Simulation summary

formula  symmetry  case  method  result  measured
Mn₂SeS  P6̄m2  -  HSE06 hybrid DFT  calculated least direct gap 2.74 eV  -
thallium beryllium fluoride (TlBeF₃)  P6̄2m  -  r²SCAN+rVV10  volume 16 Å³ per atom  -
rubidium thallium chloride (RbTlCl₂)  Fd3̄m  -  r2SCAN meta-GGA  net magnetic moment 0.0 μB per atom  -
yttrium copper telluride (YCuTe₂)  R3̄m  -  r2SCAN meta-GGA  net magnetic moment 0.0 μB per atom  -
calcium lead tungsten oxide (CaPb₂WO₆)  Pc  -  r2SCAN meta-GGA  calculated least direct gap 3.03 eV  -
FeIr  P4/nmm  -  r2SCAN meta-GGA  largest atomic moment 3.00 μB; magnetisation 0.00 T; size of the spin polarisation at Fermi level 0.0 %; lead of parallel spins over the best other order -26 meV per magnetic atom  -
CoO2  Pnma  -  r²SCAN+rVV10  net magnetic moment 0.0 μB per atom  -
vanadium oxide (VO₂)  P4/nmm  -  r²SCAN+U  net magnetic moment 0.0 μB per atom  -
cesium rubidium telluride (CsRbTe)  P4/nmm  -  DFT (PBE)  formation energy -1.0 eV per atom  -
MnAgZn  Pnma  double counting: fixed, kelvin: 600  PBEsol+DMFT at 600 K with a fixed double counting  magnetic ions' share of the states at the poorer edge of the gap by DMFT, taken as 0 if there is no gap or a wide band sets it 0.0 %; mean lasting moment of the Mn atoms by DMFT 3.6 μB  -
Ca₃Pt₂ intermetallic  R3̄  -  r2SCAN meta-GGA  calculated band gap 0.0 eV  -
cesium gold rhodium oxide (Cs₂AuRhO₄)  Amm2  -  r2SCAN meta-GGA  largest atomic moment 1.02 μB; magnetisation 0.00 T; lead of parallel spins over the best other order -10.4 meV per magnetic atom  -
actinium iodide (AcI₃)  P6₃/m  -  r²SCAN+rVV10  density 6.03 g/cm³; energy above competing phases -307 meV/atom; cohesive energy 3.89 eV/atom  -
strontium manganese iridium oxide (SrMnIrO₆)  P3̄1c  -  r2SCAN meta-GGA  density 5.99 g/cm³; energy above competing phases -20 meV/atom; cohesive energy 5.04 eV/atom  -
NeSrTa₂O₆  P4/mmm  -  HSE06 hybrid DFT  formation energy -2.7 eV per atom  -
cesium cobalt oxide (CsCo₂O₆)  Fd3̄m  -  r2SCAN meta-GGA  density 5.20 g/cm³; energy above competing phases 276 meV/atom; cohesive energy 3.87 eV/atom; states at Fermi level 0.56 per eV per atom  -
1T-VCl₂  -  -  r²SCAN+rVV10  net magnetic moment 0.0 μB per atom  -
Ba₃La₂Sb₂Se₃  R3m  -  HSE06 hybrid DFT  net magnetic moment 0.0 μB per atom  -
CoRh₈ intermetallic  I4/mmm  -  r2SCAN meta-GGA  formation energy 0.0 eV per atom  -
CuBS₂  Pmc2₁  -  r2SCAN meta-GGA  formation energy -0.4 eV per atom  -
FeNbO4  P2/c  -  r²SCAN+U  largest atomic moment 3.99 μB; magnetisation 0.00 T; lead of parallel spins over the best other order -28 meV per magnetic atom  -
lithium iron phosphide (LiFeP)  P4/nmm  -  DFT (PBEsol)  logarithmic mean energy of the phonons that couple 27.3 meV; product of λ and the phonons' mean square energy 175 meV²  -
strontium rhodium oxide (SrRhO₃)  Pnma  -  r2SCAN meta-GGA  volume 12 Å³ per atom  -
LiBO₂  P4₁2₁2  -  HSE06 hybrid DFT  calculated least direct gap 9.64 eV; density 2.86 g/cm³; energy above competing phases 19 meV/atom  LiBO2 (P21/c): optical gap = 7.56 eV (vacuum-UV transmission cutoff); LiBO2 (phase not stated): density = 2.18 g/cm³ (298 K, monoclinic)